First-principles data

zinc-blende CdSe (F4̄3m) was studied in PBE0, where its theoretical smallest direct gap equals 1.887 eV. As measured, it has a band gap of 1.7 eV (sphalerite, 300 K, direct).
Au₃RbTe₂ (P3̄m1) was studied in M06-2X, where its theoretical smallest direct gap equals 5.046 eV.
O₄PtSn (I4₁md) was studied in rSCAN, where its theoretical smallest direct gap equals 1.273 eV.
Within evGW0@r2SCAN, beta-GaS (applied [11̄00]–[0001] shear of +2.4%) is found to have a theoretical smallest direct gap of 3.369 eV. Experimentally, unstrained GaS (P63/mmc) has a smallest direct gap of 3.05 eV.
Within B3PW91, ordered Mg₀.₂Cd₀.₈Se₀.₄Te₀.₆ (R3m) (pressure: 2 GPa) is found to have a theoretical smallest direct gap of 1.641 eV.
Within hybrid DFT (HSE06), AlHO₃Sr₂ (I4mm) ((110)-plane biaxial strain: +3%) is found to have a theoretical smallest direct gap of 5.683 eV.
Within CAM-B3LYP, AgIn₂PSe₂ (I4̄m2) is found to have a theoretical smallest direct gap of 3.489 eV.
AlN (applied [0001]–[11̄00] shear of +1.5%) was studied in hybrid DFT (HSE06), where its theoretical smallest direct gap equals 5.634 eV, its strain energy Es equals 0.892 meV per atom and its shear stress equals 1.848 GPa. Measurements on unstrained AlN (adamantine, P63mc) find a band gap of 6.2 eV (300 K).
Within hybrid DFT (HSE06), Cd3MgO4 (Pmmm) (on the lattice of Ca3MgO4) is found to have a theoretical smallest direct gap of 1.267 eV.
Cd₃S₃SnTe (R3m) (at the lattice parameters of Cd₃ZnS₃Te) was studied in WC, where its theoretical smallest direct gap equals 1.061 eV.
YSeF (P63mc) was studied in PBEsol+D3(BJ), where its theoretical smallest direct gap equals 2.614 eV.
Within hybrid DFT (HSE06), ordered Cs₀.₅Rb₀.₅AuBrF₂ (Cm) (at the lattice parameters of CsRbAu₂Cl₂F₄) is found to have a theoretical smallest direct gap of 2.238 eV.
Within evGW0@r2SCAN, O₄SiTi (P6₃mc) is found to have a theoretical smallest direct gap of 7.447 eV.
Within HSEsol+SOC, chalcopyrite-type GeP₂Zn is found to have a theoretical smallest direct gap of 1.909 eV. In experiments on it, the smallest direct gap is 2.37 eV (chalcopyrite, 300 K, A transition, pseudodirect material).
Within hybrid DFT (HSE06), chalcopyrite GeMgP₂ is found to have a theoretical smallest direct gap of 2.129 eV. Experiment gives GeMgP2 (sphalerite, F-43m) a band gap of 2.0 eV.
Within GW (G0W0 from HSE06), BaZrF6 (Cmme) (-1.5% biaxial strain in the (001) plane) is found to have a theoretical smallest direct gap of 11.22 eV.
Within GW (G0W0 from r2SCAN), H₄S₃SeSr₂ (Cm) (-3% strain along the [001] axis, no transverse cell relaxation) is found to have a theoretical smallest direct gap of 5.693 eV.
Within BLYP+U, ordered CdS₀.₂Se₀.₈ (R3m) is found to have a theoretical smallest direct gap of 0.332 eV.
Within DFT (r2SCAN), BrIOSr₂ (Ima2) is found to have a theoretical smallest direct gap of 4.086 eV.
Within DFT (PBEsol), AsB₂P (I4̄2d) is found to have a theoretical smallest direct gap of 1.260 eV.
Within HSEsol+SOC, ordered Mg₀.₄Cd₀.₄Hg₀.₂Te (R3m) ((0001)-plane biaxial strain: -3.6%) is found to have a theoretical smallest direct gap of 1.035 eV, a strain energy Es of 21.08 meV per atom and an average in-plane stress (tensile positive) of -2.855 GPa.
Within TASK, ZnMoO4 (P2/c) (+3% uniaxial strain along [001]) is found to have a theoretical smallest direct gap of 3.038 eV. In experiments on unstrained ZnMoO4 (wolframite, P2/c), the band gap is 3.22 eV.
Pb3CdSSe3 (Imm2) (+0.5% biaxial strain in the (001) plane) was studied in DFT (LDA), where its theoretical smallest direct gap equals 1.012 eV.
Cs2K2Mg4SbAs3 (I4mm) (+0.75% biaxial strain in the (001) plane) was studied in mBEEF, where its theoretical smallest direct gap equals 1.635 eV.
BLi₂N₂Na (I4/mmm) was studied in hybrid DFT (HSE06), where its theoretical smallest direct gap equals 3.823 eV.
Within HISS, ordered Mg₀.₂₅Cd₀.₇₅S (P3m1) is found to have a theoretical smallest direct gap of 3.046 eV.
Within hybrid DFT (HSE06), InGaPAs (P3m1) (-1.6% biaxial strain in the (10-10) plane) is found to have a theoretical smallest direct gap of 0.825 eV, a strain energy Es of 5.826 meV per atom and an average in-plane stress (tensile positive) of -2.436 GPa.
Mg6SO3Se2 (P1) (at 6 GPa) was studied in evGW0@r2SCAN, where its theoretical smallest direct gap equals 4.955 eV.
ScInAl2N4 (P2/m) (+1% biaxial strain in the (001) plane) was studied in DFT (PBEsol), where its theoretical smallest direct gap equals 1.892 eV.
Within CAM-B3LYP, Cd6SeS3Te2 (C2) (+2.4% shear strain between [100] and [010]) is found to have a theoretical smallest direct gap of 4.071 eV.
S₃Te₄Zn₇ (Imm2) (applied [001]–[100] shear of +1.5%) was studied in hybrid DFT (HSE06), where its theoretical smallest direct gap equals 1.554 eV, its strain energy Es equals 0.632 meV per atom and its shear stress equals 0.544 GPa.
Within SCAN0, Na₂S₃Si (Cmc2₁) (at the lattice parameters of Ag₂SiS₃) is found to have a theoretical smallest direct gap of 5.223 eV.